Task: estimate the GW (G₀W₀@PBE) result for monoclinic Al$_3$GaP$_4$ (Cm, #8).
Answer: computed smallest direct gap 2.565 eV

Task: estimate the PBE+U result for cubic Mg$_3$Cd (Pm$\bar{3}$m, #221).
Answer: volume 22.1 Å³/atom

Q: What does DFT-PBE give for L12 Fe$_3$Pd?
A: The net magnetic moment is 2.13 μB/atom.

Q: What does Stillinger-Weber (force field) give for orthorhombic CdZnSSe (Pmm2, #25) (+1.6% [001] uniaxial strain)?
A: The volume is 23.9 Å³/atom.

Q: What does RPBE give for triclinic Na$_2$LiNi$_3$O$_6$ (P$\bar{1}$, #2) (biaxially strained by -3% in the (010) plane)?
A: The computed band gap is 0.00 eV.

Task: estimate the DFT-PBEsol result for half-Heusler HoPtSb.
Answer: volume 23.3 Å³/atom

Q: What does DFT-PBEsol give for purple plague (AuAl2) (Fm-3m) (-1% uniaxial strain along [111])?
A: The volume is 17.9 Å³/atom.
Experimentally, unstrained AuAl2 (Fm-3m) has a volume of 18.00 Å³/atom (diffraction).

Task: estimate the MACE-MPA-0 (machine-learned potential) result for a sheet of BiSbS$_3$ (remark: without LO-TO splitting).
Answer: highest zone-center phonon frequency 307 cm-1

Task: estimate the MACE-MPA-0+D3(BJ) (machine-learned potential) result for trigonal ZnAl$_2$SnO$_6$ (P$\bar{3}$m1, #164).
Answer: volume 11.2 Å³/atom

Task: estimate the r²SCAN+rVV10 result for BaTaO3 (Pm-3m).
Answer: volume 13.6 Å³/atom

Task: estimate the DFT (r2SCAN) result for rhombohedral AgAu$_2$Sb (R$\bar{3}$m, #166) (under 4.5 GPa).
Answer: computed band gap 0.00 eV

Task: estimate the PET-MAD-S 1.6 (machine-learned potential) result for orthorhombic ScGaN$_2$ (Pmmn, #59).
Answer: volume 10.4 Å³/atom

Task: estimate the r²SCAN+rVV10 result for rhombohedral MgHgS$_2$ (R3m, #160).
Answer: hole mass (harmonic mean over directions) 0.593 m_e

Q: What does DFT-PBE give for rhombohedral BaFe$_2$ZrO$_6$ (R3, #146)?
A: The largest spin moment on one atom is 3.897 μB.

Task: estimate the PET-OMat-S (machine-learned potential) result for monoclinic Na$_2$Cu$_2$WO$_6$ (C2/m, #12) (remark: without LO-TO splitting).
Answer: highest zone-center phonon frequency 748 cm-1

Q: What does MACE-MPA-0 (machine-learned potential) give for Ba2TiSi2O8 (P4bm) (+4.5% biaxial strain in the (001) plane, other dimensions held)?
A: The energy relative to the unstrained cell is 46.63 meV/atom and the mean in-plane stress, positive in tension is 10.04 GPa.

Q: What does DFT (r2SCAN) give for GaAlN2 (Cm)?
A: The mean electron effective mass is 0.25 m_e.

Task: estimate the HSE06@PBE result for orthorhombic Tl$_2$ClI (Amm2, #38) (biaxially strained by -2.4% in the (001) plane, cell otherwise fixed).
Answer: computed smallest direct gap 2.207 eV

Task: estimate the DFT-PBEsol result for In3Al2P5 (R3m) (+1.6% uniaxial strain along [0001]).
Answer: mean transverse strain -0.359 %

Q: What does DFT-PBE give for tetragonal Mg$_4$AlNbO$_8$ (I$\bar{4}$, #82)?
A: The bulk modulus is 97 GPa.

Q: What does DFT-PBE give for rhombohedral HgZnSTe (R3m, #160) (+1% [11$\bar{2}$0] uniaxial strain)?
A: The energy relative to the unstrained cell is 0.184 meV/atom and the uniaxial stress, positive in tension is 0.298 GPa.

Task: estimate the DFT (r2SCAN) result for hexagonal TaCrAlC (P6$_3$mc, #186) (remark: doubtful: it includes the strain energy of another functional's geometry).
Answer: formation energy -0.28 eV/atom

Task: estimate the GFN1-xTB (tight binding) result for orthorhombic HfTi$_3$O$_8$ (Immm, #71) (biaxially strained by +3.6% in the (001) plane, cell otherwise fixed) (remark: doubtful).
Answer: mean electron effective mass 1.57 m_e

Q: What does DFT-PBE give for trigonal LaAl$_2$Ge$_2$ (P$\bar{3}$m1, #164)?
A: The density of states within about 0.2 eV of the Fermi level is 0.368 states/eV per atom.